perovskite KMgF₃; r²SCAN (remark: doubtful); hole eff. mass (directional harmonic avg.): 2.555 m0
ordered Sc₀.₅In₀.₅N [P4̄m2]; PET-OMat-S (machine-learned potential); C44: 57.18 GPa; ν_VRH: 0.338; longitudinal wave speed c_L in a polycrystal: 6.062 km/s; polycrystalline transverse sound velocity: 3.000 km/s; Θ_D (elastic): 403.1 K
TiZrC2 [I41/amd]; LDA; DOS near E_F (about ±0.2 eV): 0.153 states/eV per atom
TiNbN2 [P-6m2]; PBEsol; DOS near E_F (about ±0.2 eV): 0.601 states/eV per atom; mean magnitude of the group velocity on the Fermi surface: 2.517 10⁵ m/s; G_H: 188.4 GPa; VRH Young's modulus: 468.4 GPa; C11: 558.8 GPa; C12: 185.6 GPa
C [Fd3̄m]; GFN1-xTB (tight binding); V/N: 5.6 Å3/atom; vs experiment: volume 5.67 Å³/atom (293 K, diffraction)
ScYN₂ [R3m], same cell size and shape as ScInN₂; PBEsol; hole eff. mass (directional harmonic avg.): 1.427 m0
ZrAg₂Cd [Fm3̄m]; PET-OMAD-S (machine-learned potential); V/N: 18.4 Å3/atom
Li₇Mg [P6̄m2]; PET-OMAD-S (machine-learned potential); polycrystalline transverse sound velocity: 2.193 km/s; Θ_D (elastic): 271.1 K
BeZnS₂ [P3m1], biaxial ε_∥ = -1.5%, (0001) plane; PBEsol; strain along the (0001) plane normal: 0.730 %
MgTi3B8 [P6/mmm]; PBEsol; G_H: 234.9 GPa; VRH Young's modulus: 527.7 GPa; C11: 612.4 GPa; C12: 71.04 GPa; C13: 79.76 GPa; C33: 436.8 GPa
Mg₄H₅F₃ [Imm2]; PBEsol; longitudinal wave speed c_L in a polycrystal: 7.439 km/s; polycrystalline transverse sound velocity: 4.250 km/s; Θ_D (elastic): 643.5 K
Ti₂Cd [I4/mmm], biaxial ε_∥ = -0.8%, (001) plane; PBEsol (remark: without LO-TO splitting); maximum zone-center phonon frequency (no LO-TO splitting): 277 cm⁻¹